W2C (Pnnm) was studied in r²SCAN+D3(BJ)+SOC, where its average volume per atom equals 12.3 Å³ per atom.

Zn2HgCd3Te6 (P3m1) (pressurized to 0.5 GPa) was studied in HISS+SOC, where its average volume per atom equals 32.2 Å³ per atom.

MoAs2 (C2/m) (pressurized to 5 GPa) was studied in PET-OMAD-S (machine-learned potential), where its average volume per atom equals 16.0 Å³ per atom. In experiments on MoAs2 (C2) at ambient pressure, the volume is 16.77 Å³/atom (diffraction).

Mg3GeTe4 (I-42m) was studied in DFT (r2SCAN), where its average volume per atom equals 34.9 Å³ per atom.

Within WC, cubic ZrO2 is found to have an average volume per atom of 10.8 Å³ per atom. In the lab, ZrO2 (Fm-3m) shows a volume of 10.99 Å³/atom (diffraction).

Ni2In3 (P-3m1) (+1.6% uniaxial strain along [11-20]) was studied in MACE-MPA-0 (machine-learned potential), where its average volume per atom equals 18.4 Å³ per atom. Measurements on unstrained Ni2In3 (P-3m1) find a volume of 17.65 Å³/atom (diffraction).

Within HSE06+D3, t-Se (+1.5% uniaxial strain parallel to [1-100]) is found to have an average volume per atom of 29.8 Å³ per atom. Measurements on unstrained Se (P3121) find a volume of 27.26 Å³/atom (diffraction).

Within DFT (LDA), CaIr2SiGe (I4mm) (-1% biaxial strain in the (100) plane) is found to have an average volume per atom of 16.5 Å³ per atom.

CoNiS2 (P-4m2) was studied in SCAN+rVV10, where its average volume per atom equals 16.2 Å³ per atom.

AlGa2BSb4 (P3m1) ((0001) biaxial strain, ε = +2%) was studied in DFT (PBEsol), where its average volume per atom equals 26.7 Å³ per atom.

InZn3LaEu (P3m1) was studied in HSE03, where its average volume per atom equals 25.9 Å³ per atom.

Within DFT (r2SCAN), PbSn2SiO8 (Cmm2) is found to have an average volume per atom of 11.3 Å³ per atom.

Within DFT (r2SCAN), In4GaAsSb4 (R3m) (at 3 GPa) is found to have an average volume per atom of 30.8 Å³ per atom.

Within OFR2, Na4AlInI6 (C2/m) is found to have an average volume per atom of 34.3 Å³ per atom.

CoLa2Si (R3m) was studied in BEEF-vdW, where its average volume per atom equals 27.7 Å³ per atom.

Within TM, ZnCo2Fe (Fm-3m) is found to have an average volume per atom of 11.1 Å³ per atom.